Simulation summary

According to r2SCAN+rVV10, P5N5Br10 (P-1) has an average net Bader charge per P atom of 2.76 e, an average net Bader charge per N atom of -2.12 e and an average net Bader charge per Br atom of -0.32 e. At the r²SCAN level, Ni3Be2Si2 (R3m) shows a PDOS(EF) of nickel 3d orbitals per eV per atom of Ni of 0.38 and a PDOS(EF) of silicon 3p orbitals per eV per atom of Si of 0.25. According to r²SCAN, LaMg4Ir2 (#136) has an unscreened free-electron (Drude) plasma energy of 3.72 eV, a lowest principal unscreened plasma frequency of 3.40 eV, an energy of the lowest plasmon mode of 10.96 eV, a −ε′/ε″ (633 nm) of 0.26, a solar absorptance of an opaque sample of 38 % and a luminous transmittance T_lum for a 10 nm thin film of 24 %. At the HSE level, La2CoGaO6 (#148) shows a computed energy gap of 3.68 eV. According to r²SCAN, CaAg3Sb2 (#71) has a PDOS(EF) of calcium 3d orbitals per eV per atom of Ca of 0.15, a PDOS(EF) of silver 4d orbitals per eV per atom of Ag of 0.017, a PDOS(EF) of antimony 5s orbitals per eV per atom of Sb of 0.034 and a PDOS(EF) of antimony 5p orbitals per eV per atom of Sb of 0.13. At the r²SCAN level, Sr2Ag3InGa4 (#115) (remark: metallic, and in good metals electrons carry most of the heat) shows a bulk modulus divided by modulus of rigidity of 2.39, a compressional wave velocity of 3.75 km s⁻¹, a transverse speed of sound of 1.95 km s⁻¹, a Debye sound velocity vD of 2.18 km s⁻¹, a Debye temp. of 230 K and a theoretical minimum κL of 0.54 W m-1 K-1. At the r²SCAN level, Ca5Sn4 (#12) shows a PDOS(EF) of calcium 3d orbitals per eV per atom of Ca of 0.31, a PDOS(EF) of tin 5s orbitals per eV per atom of Sn of 0.023 and a PDOS(EF) of tin 5p orbitals per eV per atom of Sn of 0.24. At the r²SCAN level, Hf6Co16Ge7 (Fm-3m) shows a compression modulus of 187 GPa. At the r²SCAN level, La3Ru2B2N3 (#139) shows a stiffness matrix element C11 of 233 GPa, a stiffness matrix element C12 of 150 GPa, a stiffness matrix element C13 of 116 GPa, a stiffness matrix element C33 of 277 GPa, a stiffness matrix element C44 of 71.4 GPa and a stiffness matrix element C66 of 76.6 GPa. At the r²SCAN level, V3Cr3Mn2 (#47) shows an electronic DOS at the Fermi energy of 0.49 per eV per atom. At the r²SCAN level, magnesium metasilicate ilmenite shows a hydrostatic pressure coefficient of the energy gap of 61.2 meV/GPa, a computed hydrostatic deformation potential of the gap (dE_g/dlnV) of -12.8 eV, a computed aV (lowest direct gap) of -12.1 eV and a K of 210 GPa. Experiment gives it a bulk modulus of 212 GPa (ilmenite structure, 298 K, adiabatic). According to r2SCAN+rVV10, Sr2SiS4 (#40) has a computed minimum direct band gap of 3.75 eV. As measured, Sr2SiS4 (P21/m) has an optical gap of 4.35 eV (roughly, the onset of absorption, at an unstated temperature, by diffuse reflectance, on a powder). At the r2SCAN+rVV10 level, Fr2NaYbAt6 (#225) shows a magnetization of 0.021 T and a P(EF) of -70 %. At the HSE level, C10H10N2O2 (#14) shows a computed minimum direct band gap of 2.90 eV and a computed band gap with SOC of 2.90 eV. According to r²SCAN, CoGaAl (Pnma) has a Co 3d electron count per atom (filled states) of 8.1, a mean energy of the filled cobalt 3d states measured from the Fermi level of -1.69 eV, a Ga 4s electron count per atom (filled states) of 1.1, a mean energy of the filled gallium 4s states measured from the Fermi level of -6.92 eV, a Ga 4p electron count per atom (filled states) of 2.2 and a mean energy of the filled gallium 4p states measured from the Fermi level of -3.54 eV. At the r²SCAN level, SrNi4GeP2 (#123) shows a stiffness matrix element C11 of 172 GPa, a stiffness matrix element C12 of 73.2 GPa, a stiffness matrix element C13 of 86.1 GPa, a stiffness matrix element C33 of 118 GPa, a stiffness matrix element C44 of 41.9 GPa and a stiffness matrix element C66 of 14.0 GPa. At the r²SCAN level, La5FePb3 (#193) shows a total magnetic moment per atom of 0.12 μB/atom. According to r²SCAN, alpha-YSF (P4/nmm) has a Vzz at the Y nucleus of 2.26 ×10²¹ V/m², a (Vxx − Vyy)/Vzz at the Y site of 0.00, a Vzz at the S nucleus of -2.75 ×10²¹ V/m², a (Vxx − Vyy)/Vzz at the S site of 0.00, an abs(CQ) for S of 4.61 MHz and a position of the highest-frequency peak in the sulfur NQR spectrum of 2.31 MHz. According to r²SCAN, SrGa3Sn (#44) has a Sn 5p electron count per atom (filled states) of 2.9 and a mean energy of the filled tin 5p states measured from the Fermi level of -3.30 eV. According to GW (G0W0 from r2SCAN), La2FeAlO6 (#148) has a computed energy gap of 3.36 eV. At the r²SCAN level, DyCoSi (#62) shows a R at λ = 450 nm of 45 %, a R at λ = 550 nm of 48 %, a R at λ = 633 nm of 45 % and a R at λ = 650 nm of 44 %. According to r2SCAN+rVV10, KPdSb2 (#160) has a CIELAB lightness of 74, a CIELAB a* of -3, a b* value of 4 and a C* (CIELAB color) of 5. At the r2SCAN+rVV10 level, C10H10B2N4 (#11) shows an electron band mass of 6.00 m_e. According to r2SCAN+rVV10, Rb3InBr4 (#139) has an electron band mass of 0.61 m_e.